When Y₂SnSe in #166 is calculated with HSE, the calculated band gap is 0.0 eV.
When W3Ir (phase not stated) is measured, the band gap is 0 eV (a metal, no gap). We ran r2SCAN-L on W3Ir in Pm-3n and found that its calculated band gap is 0.0 eV.
Measurements on unstrained Mg (P63/mmc) find a band gap of 0 eV (a metal, no gap). When hcp Mg in P63/mmc (-3.6% uniaxial strain along [11-20], other dimensions held) is calculated with r2SCAN+D3(BJ), the calculated band gap is 0.0 eV.
We ran TASK on CsGaPH in #156 and found that its calculated band gap is 2.7 eV.
Experimentally, BiPO4 (phase not stated) has a band gap of 3.85 eV. When bismuth phosphate in #63 is calculated with HSE, the calculated band gap is 5.2 eV.
Experimentally, PbO2 (β, P42/mnm) has an optical gap of 1.7 eV. When lead dioxide in #87 is calculated with HSE, the calculated band gap is 1.5 eV.
We ran GGA-PBEsol on Ba₃As₂O₈ in #166 (fixed Ba₃Ta₂O₈ cell) and found that its calculated band gap is 3.9 eV.
When TaWSe₃Te in #156 (under +3% shear between [0001] and [11̄00]) is calculated with HSE06+D3(BJ), the calculated band gap is 0.0 eV.